First-principles data

According to AM05, Ni3Si in Pm-3m has a volume per atom of 10.3 Å³/atom.

At the GFN1-xTB (tight binding) level, zinc-blende aluminum arsenide in F$\bar{4}$3m, cubic (-2.4% strain applied along the [110] axis) shows a volume per atom of 21.5 Å³/atom. As measured, unstrained AlAs (F-43m) has a volume of 22.67 Å³/atom (diffraction).

According to PET-MAD-S 1.6 (machine-learned potential), marcasite-type FeSe2 in Pnnm (+2.4% biaxial strain in the (100) plane) has a volume per atom of 17.1 Å³/atom. In the lab, unstrained FeSe2 (Pnnm) shows a volume of 16.51 Å³/atom (148 K, diffraction).

At the EAM (force field) level, copper dialuminide in Cmcm, orthorhombic shows a volume per atom of 15.3 Å³/atom. In the lab, CuAl2 (I4/mcm) shows a volume of 14.96 Å³/atom (diffraction).

At the GGA-PBEsol level, Ta$_{2}$ZrC$_{3}$ in I4/mmm, tetragonal shows a volume per atom of 11.5 Å³/atom.

At the PW91 level, Ti$_{2}$CS MAX phase ((0001) biaxial strain, ε = +1%) shows a volume per atom of 12.7 Å³/atom. Experimentally, unstrained Ti2CS (P63/mmc) has a volume of 12.49 Å³/atom (diffraction).

At the SevenNet-0 (machine-learned potential) level, beryllium tungstate in F$\bar{4}$3m, cubic shows a volume per atom of 20.7 Å³/atom.

At the GGA-PBEsol level, zinc-blende gallium phosphide in F$\bar{4}$3m, cubic (external pressure of 2 GPa) shows a volume per atom of 19.6 Å³/atom. When GaP (F-43m) at ambient pressure is measured, the volume is 20.24 Å³/atom (diffraction).

At the r²SCAN level, TiNb$_{2}$C$_{3}$ in P$\bar{3}$m1, trigonal shows a volume per atom of 10.9 Å³/atom.

According to PET-MAD-S 1.6 (machine-learned potential), TaW$_{2}$N$_{3}$ in P$\bar{6}$m2, hexagonal has a volume per atom of 10.3 Å³/atom.

According to GGA-PBE, Tl in P63/mmc has a volume per atom of 31.5 Å³/atom. In the lab, Tl (P63/mmc) shows a volume of 28.57 Å³/atom (297 K, diffraction).

At the rigid-ion Morse (force field) level, wurtzite magnesium oxide in P6$_{3}$mc, hexagonal shows a volume per atom of 12.1 Å³/atom. Experimentally, MgO (Fm-3m) has a volume of 9.34 Å³/atom (diffraction).

At the r²SCAN level, rock-salt barium telluride ((001) biaxial strain, ε = +1%) shows a volume per atom of 44.8 Å³/atom. Measurements on unstrained BaTe (Fm-3m) find a volume of 42.62 Å³/atom (diffraction).

At the GFN1-xTB (tight binding) level, rock-salt lead selenide (external pressure of 4 GPa) shows a volume per atom of 25.0 Å³/atom. When PbSe (Fm-3m) at ambient pressure is measured, the volume is 28.67 Å³/atom (298 K, diffraction).

According to PET-OMat-S (machine-learned potential), hexagonal InGaO$_{3}$ (-0.8% strain applied along the [0001] axis) has a volume per atom of 12.0 Å³/atom. In the lab, unstrained InGaO3 (P63/mmc) shows a volume of 11.42 Å³/atom (diffraction).

According to vdW-DF-C09, cubic strontium fluoride has a volume per atom of 16.2 Å³/atom. In experiments on it, the volume is 15.54 Å³/atom (diffraction).